Computed values

r2SCAN meta-GGA predicts that intermetallic MoNiAl10 (space group R-3, rhombohedral) has a lattice constant a of 4.894 Å and a lattice constant c of 25.96 Å.
r2SCAN meta-GGA gives Pb7SSe5Te (space group Cm, monoclinic) a lattice constant a of 7.593 Å, a lattice constant b of 4.384 Å and a lattice constant c of 25.17 Å.
r2SCAN meta-GGA predicts that Hf6In2N (hafnium indium nitride) (space group P-3m1, trigonal) has a lattice constant a of 6.276 Å, a lattice constant c of 5.121 Å, a density of 12.49 g/cm³, a mean distance to the nearest neighbour of 2.431 Å and a mean distance from In to its 12 nearest neighbours of 3.139 Å.
r2SCAN meta-GGA predicts that a Cl_{O} center in rhombohedral double perovskite Ba2BiTaO6 (1 of 24 replaced) has a lattice constant a of 6.156 Å, a lattice constant c of 15.19 Å, a mean distance from the doped site to its nearest neighbour of 2.590 Å and a change in volume per atom of 5.671 %.
r2SCAN meta-GGA predicts that a Zr_{Hf} center in HfPtSi (hafnium platinum silicide) (space group Pnma, orthorhombic) (1 of 8 replaced) has a lattice constant a of 6.579 Å, a lattice constant b of 3.884 Å, a lattice constant c of 7.533 Å, a mean distance from the doped site to its 15 nearest neighbours of 3.043 Å and a change in volume per atom of 0.278 %.
r2SCAN meta-GGA predicts that V substituting for Nb in Ta5Nb2MoC8 (space group C2/m) (1 in 4) has a lattice constant a of 10.85 Å, a lattice constant b of 6.282 Å, a lattice constant c of 6.276 Å, a mean distance from the doped site to its 6 nearest neighbours of 2.189 Å and a change in volume per atom of -1.105 %.
r2SCAN meta-GGA predicts that Ti2GaC MAX phase (space group P63/mmc) has a lattice constant a of 3.068 Å and a lattice constant c of 13.36 Å. Experiment gives it a = 3.063, c = 13.312 Å (single crystal, X-ray diffraction).
r2SCAN meta-GGA predicts that a Ga_{Si} center in CoPdSi (cobalt palladium silicide) (space group P4/nmm, tetragonal) (1 of 8 replaced) has a lattice constant a of 3.517 Å, a lattice constant c of 6.176 Å, a mean distance from the doped site to its 9 nearest neighbours of 2.497 Å and a change in volume per atom of 1.634 %.
r2SCAN meta-GGA predicts that Mg substituting for Ge in A15 V3Ge (space group Pm-3n) (1 in 8) has a lattice constant a of 4.756 Å, a mean distance from the doped site to its 12 nearest neighbours of 2.733 Å and a change in volume per atom of 1.250 %.
GGA-PBEsol gives a P_{N} center (next to 3 Cr and 3 Ti) in CrTi2ZrN4 (chromium titanium zirconium nitride) (space group R3m, rhombohedral) (1 of 16 replaced) a lattice constant a of 3.068 Å, a lattice constant c of 29.32 Å, a mean distance from the doped site to its 6 nearest neighbours of 2.338 Å and a change in volume per atom of 2.933 %.
r2SCAN meta-GGA predicts that a Ti_{Sc} center (site 3 of 5) in Sc5InGaN7 (scandium indium gallium nitride) (space group R3m, rhombohedral) (20% Ti substitution) has a lattice constant a of 3.149 Å, a lattice constant c of 53.89 Å, a mean distance from the doped site to its 6 nearest neighbours of 2.170 Å and a change in volume per atom of -2.887 %.
GGA-PBEsol predicts that C15 YbFe2 (space group Fd-3m, cubic) has a lattice constant a of 7.016 Å. In the lab, YbFe2 (Fd-3m) shows a = 7.244 Å (C15 Laves, X-ray diffraction).